How well do first-principles methods describe C10H11NO2 (P-1)?

Volume
- measured: 9.07 Å³/atom (120 K, diffraction)
- calculated, r2SCAN+rVV10: 8.53 Å³/atom